Computed values

rock-salt titanium monocarbide in Fm-3m, uniaxially strained by +1% along [110]
functional: PET-OMAD-S (machine-learned potential)
volume: 10 Å³ per atom
experimental value: unstrained TiC (Fm-3m): volume 10.13 Å³/atom (diffraction)